Compound & Symmetry & Case & Theory & Volume [Å³ per atom] & expt. \\
\hline
Al4P3Sb & R3m & +1.2% uniaxial strain along [0001] & PBEsol & 22.6 & - \\
delafossite CoPtO$_{2}$ & - & under biaxial strain of +2.4% in the (0001) plane & PET-MAD-S 1.6 (machine-learned potential) & 10.6 & - \\
Cd1 O6 Ru1 Sr2 & #12 & - & SevenNet-l3i5 (machine-learned potential) & 13.9 & - \\
NbGaO$_{4}$ & C2/m & - & r2SCAN+rVV10 & 12.4 & NbGaO4 (C2): volume = 12.59 Å³/atom (diffraction) \\
SrNa$_{2}$GeI$_{6}$ & R3 & - & r2SCAN & 39.6 & - \\
HfTe & P-6m2 & - & LDA & 22.1 & - \\
Ti2GaGe3 & Amm2 & +2.4% biaxial strain in the (001) plane & PBEsol & 16.1 & - \\
ZnMgO$_{2}$ & P4/mmm & ε_[110] = -0.5%, uniaxial & LDA & 9.2 & - \\